DFT results

Calculations on ScHf2P (space group Cmcm) with r2SCAN yield a plasma frequency of 2.84 eV, a rms Fermi velocity of 3.47 ×10⁵ m/s, a resistivity times mean free path of 23.2 ×10⁻¹⁶ Ω m², a lowest plasma frequency of 1.63 eV, a highest plasma frequency of 3.90 eV and a resistivity times mean free path along best axis of 12.7 ×10⁻¹⁶ Ω m².
Calculations on AuNiPd2 (space group R-3m, No. 166) with r2SCAN yield a plasma frequency of 6.31 eV, a rms Fermi velocity of 6.77 ×10⁵ m/s, a resistivity times mean free path of 9.48 ×10⁻¹⁶ Ω m², a lowest plasma frequency of 5.13 eV, a highest plasma frequency of 6.82 eV and a resistivity times mean free path along best axis of 7.92 ×10⁻¹⁶ Ω m².
Calculations on YNi3As2 (space group P-3m1) with r2SCAN yield a plasma frequency of 4.82 eV, a rms Fermi velocity of 4.95 ×10⁵ m/s, a resistivity times mean free path of 10.8 ×10⁻¹⁶ Ω m², a lowest plasma frequency of 4.25 eV, a highest plasma frequency of 5.08 eV and a resistivity times mean free path along best axis of 9.45 ×10⁻¹⁶ Ω m².
With r2SCAN, we obtain for Au4GeIn3 (space group Pmm2, No. 25) a plasma frequency of 6.10 eV, a rms Fermi velocity of 9.86 ×10⁵ m/s, a resistivity times mean free path of 13.6 ×10⁻¹⁶ Ω m², a lowest plasma frequency of 4.98 eV, a highest plasma frequency of 6.70 eV and a resistivity times mean free path along best axis of 11.5 ×10⁻¹⁶ Ω m².
Calculations on Al7AuBa2 (space group P-4m2, No. 115) with r2SCAN yield a plasma frequency of 3.62 eV, a rms Fermi velocity of 5.81 ×10⁵ m/s, a resistivity times mean free path of 23.7 ×10⁻¹⁶ Ω m², a lowest plasma frequency of 2.33 eV, a highest plasma frequency of 4.12 eV and a resistivity times mean free path along best axis of 19.4 ×10⁻¹⁶ Ω m².
With r2SCAN, we obtain for CeRu3Si2 (space group P6/mmm, No. 191) a plasma frequency of 3.40 eV, a rms Fermi velocity of 2.75 ×10⁵ m/s, a resistivity times mean free path of 16.0 ×10⁻¹⁶ Ω m², a lowest plasma frequency of 1.84 eV, a highest plasma frequency of 5.29 eV and a resistivity times mean free path along best axis of 7.64 ×10⁻¹⁶ Ω m².
With r2SCAN, we obtain for CaIn6Ni6 (space group Immm, No. 71) a plasma frequency of 3.72 eV, a rms Fermi velocity of 3.73 ×10⁵ m/s, a resistivity times mean free path of 15.7 ×10⁻¹⁶ Ω m², a lowest plasma frequency of 2.62 eV, a highest plasma frequency of 5.13 eV and a resistivity times mean free path along best axis of 9.31 ×10⁻¹⁶ Ω m².
Calculations on Ba8Ca2Sr (space group C2/m, No. 12) with r2SCAN yield a plasma frequency of 1.17 eV, a rms Fermi velocity of 2.17 ×10⁵ m/s, a resistivity times mean free path of 86.2 ×10⁻¹⁶ Ω m², a lowest plasma frequency of 0.95 eV, a highest plasma frequency of 1.31 eV and a resistivity times mean free path along best axis of 74.1 ×10⁻¹⁶ Ω m².
With r2SCAN+rVV10, we obtain for Bi2CuLa (space group P4/nmm, No. 129) a plasma frequency of 4.97 eV, a rms Fermi velocity of 9.45 ×10⁵ m/s, a resistivity times mean free path of 20.9 ×10⁻¹⁶ Ω m², a lowest plasma frequency of 2.17 eV, a highest plasma frequency of 5.89 eV and a resistivity times mean free path along best axis of 15.6 ×10⁻¹⁶ Ω m².
With r2SCAN, we obtain for La3P4Pt2 (space group C2/m, No. 12) a plasma frequency of 2.81 eV, a rms Fermi velocity of 3.91 ×10⁵ m/s, a resistivity times mean free path of 26.3 ×10⁻¹⁶ Ω m², a lowest plasma frequency of 2.40 eV, a highest plasma frequency of 3.09 eV and a resistivity times mean free path along best axis of 22.7 ×10⁻¹⁶ Ω m².
With r2SCAN, we obtain for Cr4GaV (space group C2/m, No. 12) a plasma frequency of 2.82 eV, a rms Fermi velocity of 3.07 ×10⁵ m/s, a resistivity times mean free path of 22.1 ×10⁻¹⁶ Ω m², a lowest plasma frequency of 1.59 eV, a highest plasma frequency of 3.83 eV and a resistivity times mean free path along best axis of 13.3 ×10⁻¹⁶ Ω m².
With r2SCAN, we obtain for Er2PbPd2 (space group P4/mbm, No. 127) a plasma frequency of 4.45 eV, a rms Fermi velocity of 5.83 ×10⁵ m/s, a resistivity times mean free path of 15.8 ×10⁻¹⁶ Ω m², a lowest plasma frequency of 3.80 eV, a highest plasma frequency of 5.52 eV and a resistivity times mean free path along best axis of 11.9 ×10⁻¹⁶ Ω m².
Calculations on IrO5Y (space group C2/c, No. 15) with r2SCAN yield a plasma frequency of 1.41 eV, a rms Fermi velocity of 1.57 ×10⁵ m/s, a resistivity times mean free path of 41.6 ×10⁻¹⁶ Ω m², a lowest plasma frequency of 1.17 eV, a highest plasma frequency of 1.63 eV and a resistivity times mean free path along best axis of 35.2 ×10⁻¹⁶ Ω m².
With r2SCAN, we obtain for FeLaN3 (space group P-1, No. 2) a plasma frequency of 0.32 eV, a rms Fermi velocity of 1.07 ×10⁵ m/s, a resistivity times mean free path of 559 ×10⁻¹⁶ Ω m², a lowest plasma frequency of 0.24 eV, a highest plasma frequency of 0.44 eV and a resistivity times mean free path along best axis of 354 ×10⁻¹⁶ Ω m².
Calculations on Au2Ba5Sn (space group I4/mcm, No. 140) with r2SCAN yield a plasma frequency of 1.57 eV, a rms Fermi velocity of 2.19 ×10⁵ m/s, a resistivity times mean free path of 48.3 ×10⁻¹⁶ Ω m², a lowest plasma frequency of 1.18 eV, a highest plasma frequency of 1.73 eV and a resistivity times mean free path along best axis of 41.5 ×10⁻¹⁶ Ω m².
When AlLaSi (I41md) is measured, the plasma energy is 1.49 eV (single crystal, 295 K, infrared reflectivity). Calculations on AlLaSi (space group I4_1md, No. 109) with r2SCAN yield a plasma frequency of 1.43 eV, a rms Fermi velocity of 4.31 ×10⁵ m/s, a resistivity times mean free path of 113 ×10⁻¹⁶ Ω m², a lowest plasma frequency of 1.32 eV, a highest plasma frequency of 1.48 eV and a resistivity times mean free path along best axis of 106 ×10⁻¹⁶ Ω m².
Calculations on CaNiP2Ru (space group I-4m2, No. 119) with r2SCAN yield a plasma frequency of 2.92 eV, a rms Fermi velocity of 3.99 ×10⁵ m/s, a resistivity times mean free path of 24.0 ×10⁻¹⁶ Ω m², a lowest plasma frequency of 2.85 eV, a highest plasma frequency of 3.05 eV and a resistivity times mean free path along best axis of 24.0 ×10⁻¹⁶ Ω m².
Calculations on NRuSr2Zn (space group P4/mmm, No. 123) with r2SCAN yield a plasma frequency of 4.73 eV, a rms Fermi velocity of 6.41 ×10⁵ m/s, a resistivity times mean free path of 14.6 ×10⁻¹⁶ Ω m², a lowest plasma frequency of 3.61 eV, a highest plasma frequency of 6.40 eV and a resistivity times mean free path along best axis of 8.64 ×10⁻¹⁶ Ω m².
Calculations on Fe4P12Sm (space group Im-3, No. 204) with r2SCAN yield a plasma frequency of 1.59 eV, a rms Fermi velocity of 1.72 ×10⁵ m/s and a resistivity times mean free path of 38.7 ×10⁻¹⁶ Ω m².
With r2SCAN+rVV10, we obtain for Sr4ZnGa (space group P4/mmm) a plasma frequency of 2.99 eV, a rms Fermi velocity of 4.46 ×10⁵ m/s, a resistivity times mean free path of 27.5 ×10⁻¹⁶ Ω m², a lowest plasma frequency of 1.99 eV, a highest plasma frequency of 3.38 eV and a resistivity times mean free path along best axis of 22.3 ×10⁻¹⁶ Ω m².
Calculations on Ni9Sc2Zr (space group P6_3/mmc, No. 194) with r2SCAN yield a plasma frequency of 2.85 eV, a rms Fermi velocity of 2.19 ×10⁵ m/s, a resistivity times mean free path of 14.6 ×10⁻¹⁶ Ω m², a lowest plasma frequency of 2.80 eV, a highest plasma frequency of 2.94 eV and a resistivity times mean free path along best axis of 13.6 ×10⁻¹⁶ Ω m².
With r2SCAN, we obtain for AuCu5Pd4 (space group P4/mmm, No. 123) a plasma frequency of 5.80 eV, a rms Fermi velocity of 8.28 ×10⁵ m/s, a resistivity times mean free path of 12.7 ×10⁻¹⁶ Ω m², a lowest plasma frequency of 5.73 eV, a highest plasma frequency of 5.84 eV and a resistivity times mean free path along best axis of 12.2 ×10⁻¹⁶ Ω m².
Calculations on CoI2La4Pd (space group P2/m, No. 10) with r2SCAN+rVV10 yield a plasma frequency of 2.26 eV, a rms Fermi velocity of 3.19 ×10⁵ m/s, a resistivity times mean free path of 33.2 ×10⁻¹⁶ Ω m², a lowest plasma frequency of 0.76 eV, a highest plasma frequency of 3.52 eV and a resistivity times mean free path along best axis of 13.9 ×10⁻¹⁶ Ω m².
With r2SCAN, we obtain for Pd2Sn3Sr2 (space group C2/m, No. 12) a plasma frequency of 3.79 eV, a rms Fermi velocity of 5.35 ×10⁵ m/s, a resistivity times mean free path of 20.3 ×10⁻¹⁶ Ω m², a lowest plasma frequency of 3.60 eV, a highest plasma frequency of 4.04 eV and a resistivity times mean free path along best axis of 17.6 ×10⁻¹⁶ Ω m².